rSCAN run on magnesium zinc oxide MgZn2O3 (No. 156), +3% biaxial strain in (0001), no Poisson relaxation finished: calculated electronic band gap = 1.68 eV [measured: MgZn2O3 (alloy, P63mc): band gap 3.99 eV (film, optical transmission)]
AM05 run on rubidium thallium selenide RbTlSe (No. 160) finished: calculated electronic band gap = 1.50 eV
evGW0@r2SCAN run on AgAsS4Zn (No. 82) finished: calculated electronic band gap = 2.89 eV
PBEsol+DMFT run on copper aluminum gallium oxide Cu2AlGa3O8 (No. 166) finished: calculated electronic band gap = 4.62 eV
B3PW91 run on ordered Ba0.8Sr0.2Te (No. 166), uniaxially strained by +3.6% along [0001], zero transverse strain finished: calculated electronic band gap = 2.81 eV
HSEsol run on calcium yttrium zinc germanide CaYZn2Ge2 (No. 164), at the lattice parameters of CaYCu2Ge2 finished: calculated electronic band gap = 0.00 eV
TASK run on scandium indium sulfide ScInS2 (No. 166), under biaxial strain of -1.5% in the (0001) plane finished: calculated electronic band gap = 0.98 eV
DFT-HSE06 run on AgBrI3Na3 (No. 221) finished: calculated electronic band gap = 2.06 eV